Calculated properties

According to r²SCAN+D3(BJ), Lu4AlNbO10 (space group Cc) (+4.5% biaxial strain in the (001) plane) (remark: doubtful) has a hole eff. mass (directional harmonic avg.) of 8.971 m0.

At the rev-vdW-DF2 level, Pd₂GeSi (space group Pmc2₁) shows a density of electronic states g(E) within roughly 0.2 eV on either side of the Fermi level of 0.244 states/eV per atom.

According to MACE-MPA-0 (machine-learned potential), WRuSi (space group F-43m) has a compression modulus of 269 GPa.

At the PET-OMat-S (machine-learned potential) level, Ti₂NbN₃ (space group Pmmm) (applied [001]–[010] shear of +1.5%) shows an E_strained − E_unstrained of 0.686 meV atom⁻¹ and a shearing stress (τ) of 1.506 GPa.

At the DFT-PBEsol level, In₃AlO₆ (space group R3) (ε_[1-100] = -0.75%, uniaxial) shows an electron band mass of 0.21 m0.

According to PBEsol+D3(BJ), Ga₄P₂AsSb (space group Amm2) has a ΔHf of -0.2 eV atom⁻¹.

At the PBE+U level, Sr3ZnV2O9 (space group P-3m1) shows a ΔHf of -2.7 eV atom⁻¹.

At the DFT-r2SCAN level, ScYAl₂O₆ (space group Imm2) shows a D_calc of 4.806 g/cm³, a mean nearest-neighbor separation of 1.934 angstrom, an a of 5.175 angstrom, a b of 7.383 angstrom, a lattice constant c of 5.133 angstrom and an average nearest-neighbor distance at the 12-coordinate Sc site of 2.606 angstrom.

According to PBEsol+U, SnZnO₂ (space group P3m1) has an electron band mass of 0.64 m0.

In experiments on CrTe (P63/mmc), the band gap is 0 eV (B8_1 (NiAs type), metallic, no gap). According to DFT-PBEsol, NiAs-type CrTe (space group P6₃/mmc) has a theoretical bandgap energy of 0.0 eV.

At the DFT-r2SCAN level, Si₂CGe (space group P-4m2) (ε_[110] = -1%, uniaxial) (remark: doubtful) shows a density of electronic states g(E) within roughly 0.2 eV on either side of the Fermi level of 0.041 states/eV per atom.

Experiment gives BN (hexagonal (h-BN), P63/mmc) a smallest direct gap of 6.4 eV (film, 300 K, photocurrent spectroscopy). At the HSE06@PBE level, w-BN (space group P63mc) (+3% uniaxial strain along [0001]) shows a theoretical lowest direct band-gap energy E_dir of 9.257 eV.

As measured, TiO2 (anatase, I41/amd) has a hole mass of 0.8 m_e (298 K). According to DFT (LDA), TiO2-II (space group Pbcn) has a hole eff. mass (directional harmonic avg.) of 1.486 m0.

At the rev-vdW-DF2 level, SnBiScTe₄ (space group R3m) shows an electron band mass of 0.94 m0.

According to DFT (LDA), zinc-blende GaSb has a volume per atom of 28 Å3/atom.

At the PET-OMat-S (machine-learned potential) level, Pb2TiHfO6 (space group Pmm2) (-3% biaxial strain in the (001) plane) shows an E_strained − E_unstrained of 9.170 meV atom⁻¹ and a mean biaxial stress (tension positive) of -2.582 GPa.

Experiment gives CuScO2 (P63/mmc) a volume of 12.77 Å³/atom (50 K, diffraction). According to SevenNet-0 (machine-learned potential), CuScO₂ (space group P-6m2) has a volume per atom of 13 Å3/atom.

According to DFT-PBE, TiWC2 (space group P4/mmm) has an elastic tensor component C13 of 113.7 GPa, an elastic tensor component C33 of 750.9 GPa, an elastic tensor component C44 of 184.2 GPa, a Hill-averaged Poisson ratio of 0.220, a longitudinal wave velocity of the polycrystalline aggregate of 7.665 km s⁻¹ and a transverse wave speed cT in a polycrystalline solid of 4.595 km s⁻¹.

According to DFT-PBEsol, LaBiIn₂O₆ (space group P-3m1) has a volume per atom of 15 Å3/atom.

According to DFT-PBEsol, Mg₃ZnS₃Se (space group Pmm2) (-2% equibiaxial strain in (001)) (remark: without LO-TO splitting) has a maximum zone-center phonon frequency (no LO-TO splitting) of 359 cm-1.

At the DFT (LDA) level, Cr₂ZrCN₂ (space group I4mm) (-2.4% equibiaxial strain in (001)) shows a density of electronic states g(E) within roughly 0.2 eV on either side of the Fermi level of 0.595 states/eV per atom, a spin polarization near EF of 33.24 % and a largest on-site spin moment of 1.838 Bohr magnetons.

Experimentally, unstrained In7Te10 (R32) has a = 14.873, c = 18.91 Å (diffraction). At the DFT-PBEsol level, In₇Te₁₀ (space group R32) (+1.2% equibiaxial strain in (11-20)) shows a lattice constant c of 19.10 angstrom, a D_calc of 5.652 g/cm³, a mean nearest-neighbor separation of 2.784 angstrom, a shortest In–X distance (X in the first shell) of 2.745 angstrom, a distance from indium to the furthest atom in its first coordination sphere of 2.867 angstrom and a (11-20) out-of-plane strain of -0.816 %.

At the DFT-PBEsol level, Hg3Cd (space group P63/mmc) shows a density of electronic states g(E) within roughly 0.2 eV on either side of the Fermi level of 0.270 states/eV per atom.

According to DFT-PBEsol, ScInN₂ (space group C2/m) (ε_[001] = +1.6%, uniaxial) has a theoretical bandgap energy of 1.0 eV.